PBE+D3(BJ) run on SbSBr (Pnma) finished: volume per atom = 26 A^3/atom [measured: volume 26.18 Å³/atom (diffraction)]
r2SCAN run on Sn2BiTaO6 (R-3), on the lattice of Pb2BiTaO6 finished: mean NN distance = 2.112 angstrom, mean bond length between the Sn site and its 6 nearest neighbours = 2.472 angstrom
PBE run on Ba2LaNbO6 (C2/m), +1% biaxial strain in the (100) plane finished: volume per atom = 17 A^3/atom [measured: unstrained Ba2LaNbO6 (C2/m): volume 15.61 Å³/atom (300 K, diffraction)]
GW (G0W0 from LDA) run on rock-salt AgBr, +1% biaxial strain in the (111) plane finished: theoretical smallest valence-to-conduction band gap at the same k-point = 3.819 eV [measured: unstrained AgBr (phase not stated): smallest direct gap 4.44 eV (4.2 K, exciton peak plus binding energy, optical absorption)]
LDA run on FePtNi6 (P4/mmm) finished: magnetization M = 0.8 μB/atom
LDA run on LuBiSc2O6 (P4/mmm) finished: volume per atom = 12 A^3/atom
HSE06@PBE run on rock-salt MgS (Fm-3m), +1.5% biaxial strain in the (111) plane finished: theoretical smallest valence-to-conduction band gap at the same k-point = 4.631 eV
Stillinger-Weber (force field) run on HgZnSe2 (P3m1) finished: minimum optical phonon frequency ω_min at the Γ point (imaginary modes negative) = 56.38 cm-1
PBEsol run on Cs2LiGaCl6 (P4/mmm), on the lattice of Cs2LiGaBr6 finished: CBM effective mass = 0.70 m_e
PBEsol run on KI (Pm-3m), +2.4% biaxial strain in the (110) plane, other dimensions held finished: theoretical VBM–CBM gap = 3.1 eV [measured: unstrained KI (Fm-3m): band gap 6.3 eV]
CHGNet 0.3.0 (machine-learned potential) run on BaPbNb2O6 (P4mm), +1% biaxial strain in the (001) plane finished: strain energy E_s = 1.735 meV per atom, average in-plane stress (tensile positive) = 2.137 GPa
SevenNet-0 (machine-learned potential) run on Sn2CSiO8 (Cmmm) finished: minimum optical phonon frequency ω_min at the Γ point (imaginary modes negative) = -96.52 cm-1
MACE-MPA-0 (machine-learned potential) run on RuFe5Pt2 (Cmmm) finished: volume per atom = 13 A^3/atom
PBEsol run on HfZrNb2O8 (Pm), +0.75% uniaxial strain along [001] finished: strain energy E_s = 0.226 meV per atom, σ (uniaxial, tension positive) = 1.219 GPa
PBE run on Mg4HfSiO8 (C2/m), +2% uniaxial strain along [010] finished: strain energy E_s = 2.114 meV per atom, σ (uniaxial, tension positive) = 3.244 GPa
WC run on Zr2SnGeO8 (Cmm2) finished: formation energy per atom = -2.6 eV/atom
SevenNet-0 (machine-learned potential) run on HfSiC2 (P3m1) finished: G_H = 61.11 GPa, Hill-averaged Young's modulus = 166.5 GPa, C11 = 305.4 GPa, C12 = 135.8 GPa, C13 = 146.3 GPa, C33 = 358.2 GPa
r2SCAN run on MoMnN (P2/c) (remark: doubtful: it includes the strain energy of another functional's geometry) finished: energy relative to the I-4m2 ordering = 26.30 meV per atom
HSEsol run on ZrSnS4, atomically thin sheet finished: theoretical smallest valence-to-conduction band gap at the same k-point = 1.653 eV
PW91 run on Pt2RhCu9 (P4/mmm) finished: density of states within about 0.4 eV of the Fermi energy = 0.543 states/eV per atom
PBEsol run on YNbO4 (P4/nbm) finished: volume per atom = 12 A^3/atom [measured: YNbO4 (C2/c): volume 12.22 Å³/atom (diffraction)]
PBE run on CdHgSe2 (R3m) finished: K_0 = 44 GPa
PBE run on Hg4S2SeTe (P1), P1 order with 58% unlike pairs finished: formation energy per atom = -0.3 eV/atom
PBEsol run on Ge3Se2Te (Immm) finished: formation energy per atom = -0.2 eV/atom
PBE run on Ta3W2Ru5 (P2/m) finished: minimum distance from Ru to its nearest neighbors = 2.630 angstrom, longest Ru–neighbour distance in the first coordination sphere = 3.148 angstrom
PBE+D3(BJ) run on W2SSe3 (P3m1), +0.75% biaxial strain in the (0001) plane finished: minimum optical phonon frequency ω_min at the Γ point (imaginary modes negative) = 26.79 cm-1
SevenNet-0 (machine-learned potential) run on NiCO3 (R-3c), +0.5% biaxial strain in the (0001) plane finished: strain energy E_s = 0.403 meV per atom, average in-plane stress (tensile positive) = 1.391 GPa
r2SCAN run on PtSn2S6 (P-3m1) finished: CBM effective mass = 0.42 m_e
PBE run on SnSi3CGe3 (Amm2), -2% uniaxial strain along [010] finished: density of states within about 0.2 eV of the Fermi energy = 0.253 states/eV per atom, strain energy E_s = 2.037 meV per atom, σ (uniaxial, tension positive) = -1.789 GPa
revPBE run on Hf3Mo3C4Si2 (P-3m1), on the lattice of Ti3Mo3C4Si2 finished: density of states within about 0.4 eV of the Fermi energy = 0.413 states/eV per atom
HSE06@PBE run on WSSe (P-6m2) finished: theoretical VBM–CBM gap = 1.0 eV [measured: WSSe (P3m1): optical gap 1.9 eV (film, 1 layer, 0 K, photoluminescence)]
MACE-MPA-0 (machine-learned potential) run on Zr5Bi3Sb (P63/mcm) finished: K_0 = 99 GPa